First-principles data

With HSEsol, we obtain for Hg8Mg8SSe31Zn16 in Cm, No. 8 an atomic volume of 24.6 Å³/atom.
Calculations on AgCd2InS4 in Pmn2_1, No. 31 with r²SCAN+rVV10 yield an atomic volume of 24.6 Å³/atom.
Calculations on BaAgTl3 in I4mm with DFT-r2SCAN yield an atomic volume of 30.4 Å³/atom.
With r²SCAN+rVV10, we obtain for KGaTe2 in Fdd2 an atomic volume of 35.5 Å³/atom.
With DFT-r2SCAN, we obtain for Au3P7Sn in P2_1/m, No. 11 an atomic volume of 19.4 Å³/atom.
With DFT-r2SCAN, we obtain for La3CuO in Cmcm an atomic volume of 24.4 Å³/atom.
Calculations on KLiZnO2 in C2/m with DFT-r2SCAN yield an atomic volume of 12.7 Å³/atom.
Calculations on CuO48Si23 in C2, No. 5 with r²SCAN0 yield an atomic volume of 12.6 Å³/atom.
Calculations on HfN4Tm3 in Cmmm, No. 65 with DFT-r2SCAN yield an atomic volume of 13.0 Å³/atom.
With DFT-r2SCAN, we obtain for Sc3Hf4N8 in C2/m an atomic volume of 12.1 Å³/atom.
With r²SCANh, we obtain for Mg2Se4Si in Pnma, No. 62 an atomic volume of 23.3 Å³/atom.
Calculations on Cu2O5Sr3 in Immm, No. 71 with DFT-r2SCAN yield an atomic volume of 13.9 Å³/atom.
With DFT-r2SCAN, we obtain for NdPtSi in I4_1md, No. 109 an atomic volume of 21.3 Å³/atom.
With DFT-r2SCAN, we obtain for BaCuS3 in P2_1/c, No. 14 an atomic volume of 24.6 Å³/atom.
With DFT-r2SCAN, we obtain for LuCo3CuB in P6/mmm an atomic volume of 12.1 Å³/atom.
Experiment gives MgSiP2 (I-42d) a volume of 20.65 Å³/atom (diffraction). Calculations on chalcopyrite MgSiP2 in I-42d with r²SCAN+rVV10 yield an atomic volume of 20.7 Å³/atom.
Calculations on C27RuSi26 in F-43m, No. 216 with DFT-r2SCAN yield an atomic volume of 10.4 Å³/atom.
With DFT-PBEsol, we obtain for Hf5MgN6 in C2/m, No. 12 an atomic volume of 11.2 Å³/atom.
With DFT-r2SCAN, we obtain for ScMg2Cu in Cmcm an atomic volume of 19.6 Å³/atom.
Experiment gives F6MnRb2 (P63mc) a volume of 15.67 Å³/atom (diffraction). With r²SCAN+U, we obtain for hexagonal F6MnRb2 an atomic volume of 16.1 Å³/atom.
With DFT-r2SCAN, we obtain for AgGaSeTe in Cc, No. 9 an atomic volume of 27.7 Å³/atom.
With B3LYP, we obtain for Ba7O32W8Zn in P1, No. 1 (spin polarisation off) an atomic volume of 17.4 Å³/atom.
Calculations on IrKS2 in R-3m, No. 166 with r²SCANh yield an atomic volume of 19.9 Å³/atom.
Calculations on In9NaNi2 in P6/mmm, No. 191 with r²SCAN+rVV10 yield an atomic volume of 23.0 Å³/atom.
With DFT-r2SCAN, we obtain for Sc6IrTe2 in P-62m an atomic volume of 22.1 Å³/atom.
Calculations on AgMo2O8Tm in P4/nnc, No. 126 with DFT-HSE06 yield an atomic volume of 13.2 Å³/atom.
Calculations on Zr2CO in R-3m with DFT-r2SCAN yield an atomic volume of 12.7 Å³/atom.
Calculations on Cl8Li6Mn in Fm-3m, No. 225 with r²SCAN+U yield an atomic volume of 18.2 Å³/atom.
Calculations on AsNiO3 in P1, No. 1 with r²SCAN+U yield an atomic volume of 12.0 Å³/atom.
With DFT-r2SCAN, we obtain for Mo5V2W5 in C2/m, No. 12 an atomic volume of 15.3 Å³/atom.
With DFT-r2SCAN, we obtain for Hg3Mg4Sn in P4/mmm, No. 123 an atomic volume of 21.3 Å³/atom.
With DFT-r2SCAN, we obtain for Ba3Br2CaP2 in Cm, No. 8 an atomic volume of 35.1 Å³/atom.